Calculated properties

Mg5SeTe4 [I-4m2], -2% isotropic strain within the (001) plane by r²SCAN (remark: without LO-TO splitting) → highest-frequency Γ mode without LO–TO splitting 306 cm⁻¹
Cs2La2SSe3 [P3m1] by GGA-PBEsol → K0 36 GPa
In2AlN3 [I-4m2], +1.5% biaxial strain in the (001) plane by GGA-PBEsol → cell volume per atom 13.7 Å3/atom
Ta2WTi [Fm-3m] by SevenNet-l3i5 (machine-learned potential) → E_f -0.05 eV atom⁻¹
Ga3P2Sb [Imm2] by HSE03 → calculated band gap Eg 1.25 eV [measured: Ga3P2Sb (alloy, F-43m): band gap = 1.65 eV (film)]
Cu2PSe4 [I-42m] by SevenNet-l3i5 (machine-learned potential) → lowest optical-branch frequency at the BZ center (negative for an imaginary mode) 42.05 cm⁻¹
Fr2TlGaCl6 [Fm-3m], same cell size and shape as Fr2TlInCl6 by PBEsol+SOC → calculated band gap Eg 2.42 eV
Li3YAs2 [P-3m1] by WC → cell volume per atom 17.2 Å3/atom
chalcopyrite BeSiAs2 by PET-OMat-S (machine-learned potential) → cell volume per atom 19.4 Å3/atom
Hf3Ru2Ni [P4/mmm] by GGA-PBEsol → C33 271.6 GPa, C44 73.97 GPa, polycrystalline Poisson's ratio ν (Hill average) 0.322, isotropic aggregate VP 4.674 km/s, polycrystalline transverse sound velocity 2.396 km/s, Debye temperature from elastic wave velocities 315.8 K
CuHg2ScSe4 [I-4] by r²SCAN+rVV10 (remark: doubtful: it includes the strain energy of another functional's geometry) → E_f -0.67 eV atom⁻¹
alpha-tantalum hemicarbide [P-3m1] by AM05 → average DOS within approximately ±0.2 eV of the Fermi level 0.240 states/eV per atom